DFT results

## MnFePd6 (Fm-3m), -1.5% biaxial strain in the (001) plane
PBE results
density of states N(E) averaged over approximately E_F ± 0.2 eV: 0.753 states/eV per atom
maximum local spin moment: 3.735 Bohr magnetons

## NaGaSSe, sheet, on the lattice of InGaSSe
CHGNet 0.3.0 (machine-learned potential) results
remark: without LO-TO splitting
highest phonon wavenumber at q = 0 (without LO–TO splitting): 219 cm^-1

## ZrTa2C3 (P-3m1, #164)
r2SCAN results
lattice parameter a: 3.206 Å
lattice constant c: 7.871 Å
ρ: 11.59 g/cc
average distance from each atom to its closest neighbor: 2.252 Å
minimum distance from Ta to its nearest neighbors: 2.234 Å
maximum distance from Ta to its first-shell neighbors: 2.248 Å

## CrNbN2 (P4/mmm, #123)
r2SCAN results
magnetic moment: 0.63 μB per atom

## Fe2CoPt3Ni2 (Pmm2, #25)
MACE-MPA-0 (machine-learned potential) results
E_form: -0.18 eV/atom

## Ag2AuSn (P3m1, #156)
PBEsol results
avg. Fermi velocity v_F: 10.18 10⁵ m/s

## ordered Cd0.5Zn0.5Se0.5Te0.5 (P3m1, #156), uniaxially strained by +1.6% along [11-20]
SevenNet-0 (machine-learned potential) results
strain energy E_s: 0.824 meV per atom
longitudinal stress in uniaxial tension (+) or compression (−): 0.554 GPa

## ordered AlP0.25As0.5Sb0.25 (Pm, #6), uniaxially strained by +2.4% along [001]
MACE-MPA-0 (machine-learned potential) results
strain energy E_s: 3.866 meV per atom
longitudinal stress in uniaxial tension (+) or compression (−): 2.140 GPa

## rutile SnO2 (P42/mnm)
GW (G0W0@PBE) results
computed lowest direct band-gap energy E_dir: 2.603 eV
experiment: band gap = 3.6 eV (tetragonal)

## Mg6TeSO12 (R-3, #148)
r2SCAN results
CBM effective mass: 0.47 m_e

## BiIn2SbTe6, two-dimensional structure, uniaxial strain of -1% parallel to the shortest primitive vector
PBEsol results
remark: doubtful
electron affinity χ: 5.09 eV

## rock-salt PbSe (Fm-3m), +1% biaxial strain in the (111) plane
PBEsol results
lowest zone-center optical phonon frequency (negative if imaginary): 47.18 cm^-1

## ordered PbZr0.5Ti0.5O3 (P4/mmm, #123), starting from the P4/mmm structure
r2SCAN results
E_form: -2.63 eV/atom

## ordered Hf0.5Zr0.5O2 (P-4m2, #115), shear strain of +1.2% between the [001] and [110] directions
PBEsol results
ε(0): 54.5
experiment: Hf0.5Zr0.5O2 (alloy, mixed orthorhombic/tetragonal): static permittivity = 36 (298 K, 10 nm ALD film, oxygen-rich (10 s ozone dose), 1 kHz, zero bias, small-signal capacitance)

## RbTe2O6 (Fd-3m, #227)
PBE results
density of states N(E) averaged over approximately E_F ± 0.4 eV: 0.074 states/eV per atom

## MgZnO2 (R-3m), +1% biaxial strain in the (0001) plane
CHGNet 0.3.0 (machine-learned potential) results
strain energy E_s: 1.783 meV per atom
mean in-plane stress (negative in compression): 2.798 GPa

## InGaN2 (Pmn21)
GLLB-SC results
hole effective mass (harmonic mean over directions): 0.255 m_e

## YInN2 (P3m1)
PBEsol results
E_form: -0.88 eV/atom

## HgCl (I4/mmm, #139), (100) biaxial strain, ε = +2%
rev-vdW-DF2 results
strain energy E_s: 2.201 meV per atom
mean in-plane stress (negative in compression): 0.677 GPa

## WMo2SnTe8 (Pm, #6), P = 4 GPa
rev-vdW-DF2 results
density of states N(E) averaged over approximately E_F ± 0.4 eV: 0.487 states/eV per atom

## BaSrOS (P4/mmm, #123)
MACE-MPA-0+D3(BJ) (machine-learned potential) results
E_form: -2.37 eV/atom

## W4Se7Te (P3m1), -3% biaxial strain in the (0001) plane
PBE0@PBE results
computed bandgap: 1.84 eV

## CdZnSSe (Pmm2)
PBE results
lattice parameter a: 4.075 Å
b lattice parameter: 4.123 Å
lattice constant c: 5.886 Å
ρ: 4.850 g/cc
average distance from each atom to its closest neighbor: 2.463 Å
minimum distance from Se to its nearest neighbors: 2.487 Å

## AgSbS2 (R3m, #160)
r2SCAN results
hole effective mass (harmonic mean over directions): 0.284 m_e

## GaPO4 (I-4, #82), uniaxially strained by +2.4% along [110]
r2SCAN results
remark: doubtful
hole effective mass (harmonic mean over directions): 4.822 m_e

## RuBi2 (Pnnm)
rev-vdW-DF2 results
remark: without LO-TO splitting
highest phonon wavenumber at q = 0 (without LO–TO splitting): 196 cm^-1

## ZrSi2O6 (C222, #21), uniaxially strained by +2% along [100]
PBE results
lattice parameter a: 5.315 Å
b lattice parameter: 9.942 Å
lattice constant c: 5.978 Å
ρ: 2.559 g/cc
average distance from each atom to its closest neighbor: 1.670 Å
minimum distance from O to its nearest neighbors: 1.633 Å

## β-Si3N4, uniaxially strained by -1.5% along [0001]
HSE06@PBE results
computed lowest direct band-gap energy E_dir: 6.249 eV
experiment: unstrained Si3N4 (cubic spinel, Fd-3m): band gap = 4.8 eV (powder, soft X-ray absorption and emission spectroscopy)

## cubic Mg2Sn
PBE+D3(BJ) results
remark: doubtful
density of states N(E) averaged over approximately E_F ± 0.2 eV: 0.078 states/eV per atom

## B2NSb (P3m1, #156), P = 2 GPa
PBEsol results
remark: doubtful: the average over energy may be far from the value at the Fermi level itself, and can even change the other way
density of states N(E) averaged over approximately E_F ± 0.4 eV: 0.265 states/eV per atom

## BaPb3Al2Nb2O12 (I4mm)
PW91 results
remark: doubtful: it includes the strain energy of another functional's geometry
E_form: -2.39 eV/atom

## rutile MgF2 (P42/mnm), -2% biaxial strain in the (001) plane
PBE results
remark: without LO-TO splitting
highest phonon wavenumber at q = 0 (without LO–TO splitting): 520 cm^-1
experiment: unstrained MgF2 (rutile, P42/mnm): highest zone-centre phonon = 511.2 cm⁻¹ (single crystal, 300 K, Raman spectroscopy)